Simulation summary

hybrid DFT (HSE06) gives LaNaO$_8$S$_2$ in P$\bar{1}$ a high-frequency dielectric constant of 2.71, a refractive index n of 1.65, a birefringence of 0.068, a R (below E$_g$) of 0.060 and a high-frequency polarizability α$_∞$ of 13.1 Å³ per formula unit.
hybrid DFT (HSE06) gives BaCoO$_7$P$_2$ in P$\bar{1}$ a high-frequency dielectric constant of 2.82, a refractive index n of 1.68, a birefringence of 0.046, a R (below E$_g$) of 0.064 and a high-frequency polarizability α$_∞$ of 13.0 Å³ per formula unit.
r2SCAN+U and HSE06 gives CoCs$_2$O$_4$Si in Cmc2$_1$ a high-frequency dielectric constant of 2.88, an ε$_{ion}$ of 5.02, a refractive index n of 1.70, a birefringence of 0.041, a R (below E$_g$) of 0.067 and a high-frequency polarizability α$_∞$ of 13.7 Å³ per formula unit.
r2SCAN+U predicts that Ni$_2$O$_7$Sc$_2$ in Fd$\bar{3}$m has a high-frequency dielectric constant of 10.4, an ε$_{ion}$ of 10.8, a refractive index n of 3.22, a birefringence of 0.000, a R (below E$_g$) of 0.276 and a high-frequency polarizability α$_∞$ of 19.1 Å³ per formula unit.
hybrid DFT (HSE06) predicts that NaSe$_2$Tb in R$\bar{3}$m has a high-frequency dielectric constant of 5.40, a refractive index n of 2.32, a birefringence of 0.275, a R (below E$_g$) of 0.159 and a high-frequency polarizability α$_∞$ of 14.3 Å³ per formula unit.
hybrid DFT (HSE06) gives CaCuO$_2$ in Cmcm a high-frequency dielectric constant of 4.23, a refractive index n of 2.06, a birefringence of 0.440, a R (below E$_g$) of 0.120 and a high-frequency polarizability α$_∞$ of 6.17 Å³ per formula unit.
hybrid DFT (HSE06) predicts that F$_6$SiTl$_2$ in Fm$\bar{3}$m has a high-frequency dielectric constant of 2.47, a refractive index n of 1.57, a birefringence of 0.000, a R (below E$_g$) of 0.049 and a high-frequency polarizability α$_∞$ of 11.8 Å³ per formula unit. In experiments on it, the refractive index is 1.546 (powder, at 589 nm, grain immersion in white light).
r2SCAN+U and HSE06 predicts that Cr$_3$La$_2$MoO$_{12}$Sr$_2$ in C2/m has a high-frequency dielectric constant of 5.06, an ε$_{ion}$ of 17.9, a refractive index n of 2.25, a birefringence of 0.057, a R (below E$_g$) of 0.148 and a high-frequency polarizability α$_∞$ of 32.7 Å³ per formula unit.
hybrid DFT (HSE06) predicts that P$_3$SbSr$_6$ in P2$_1$/m has a high-frequency dielectric constant of 6.51, a refractive index n of 2.55, a birefringence of 0.045, a R (below E$_g$) of 0.191 and a high-frequency polarizability α$_∞$ of 52.5 Å³ per formula unit.
r2SCAN+U and HSE06 predicts that Dy2Co(SO4)2(TeO3)2 in P-1 has a high-frequency dielectric constant of 3.19, an ε$_{ion}$ of 5.30, a refractive index n of 1.78, a birefringence of 0.101, a R (below E$_g$) of 0.079 and a high-frequency polarizability α$_∞$ of 28.7 Å³ per formula unit.
r2SCAN and r2SCAN+rVV10 predicts that NdSe$_2$Tl in R$\bar{3}$m has a high-frequency dielectric constant of 7.49, an ε$_{ion}$ of 13.5, a refractive index n of 2.74, a birefringence of 0.051, a R (below E$_g$) of 0.216 and a high-frequency polarizability α$_∞$ of 19.8 Å³ per formula unit.
hybrid DFT (HSE06) predicts that Bi2S6O21 in P-1 has a high-frequency dielectric constant of 2.86, a refractive index n of 1.69, a birefringence of 0.060, a R (below E$_g$) of 0.066 and a high-frequency polarizability α$_∞$ of 35.8 Å³ per formula unit.